monoclinic SrMgSCl2 in P2/m by rVV10 → mean electron effective mass 0.34 m_e
monoclinic BeCd2SSe2 in Cm by optB86b-vdW → hole mass (harmonic mean over directions) 0.300 m_e
rhombohedral MgFeCl6 in R-3, without spin polarization by GGA-PBEsol → density of states within about 0.4 eV of the Fermi level 0.878 states/eV per atom, energy relative to the ferromagnetic start 368.8 meV per Fe atom
triclinic Y4N2STeSe in P-1, P-1-type order, 80% pairs of dissimilar atoms by GGA-PBEsol → energy relative to the Cm order 1.679 meV/atom
TaMoSi3C5 in P3m1 by PET-OMat-S (machine-learned potential) (remark: without LO-TO splitting) → highest zone-center phonon frequency 817 cm-1
hexagonal SbSeBr in P63mc by PET-OMAD-S+D3(BJ) (machine-learned potential) → formation energy -0.52 eV/atom
AgGaS2 in P3m1, on the lattice of AgAlS2 by OFR2 → calculated band gap 0.95 eV; vs experimental value: unstrained AgGaS2 (I-42d): band gap = 2.67 eV (powder, UV-visible diffuse reflectance)
orthorhombic HfZr2Ru4Ge4 in Immm by PET-OMat-S (machine-learned potential) → formation energy -0.55 eV/atom
orthorhombic SrHgSn2 in Cmcm by PET-MAD-S 1.6 (machine-learned potential) → volume 29.9 Å³/atom
orthorhombic Fe3Co3PdNi5 in Pmm2, under 8 GPa pressure by PET-OMat-S (machine-learned potential) → volume 10.7 Å³/atom
tetragonal RhCo2Ru2Al5 in P4/mmm by optB88-vdW (remark: doubtful) → density of states within about 0.2 eV of the Fermi level 0.493 states/eV per atom
Ca2SnO4 in I4/mmm, at 16 GPa by vdW-DF3-opt2 → elastic constant C33 361.3 GPa, elastic constant C44 65.54 GPa, Poisson's ratio (Hill average) 0.312, longitudinal speed of sound in a polycrystal 7.871 km/s, transverse speed of sound in a polycrystal 4.115 km/s, elastic Debye temperature 590.2 K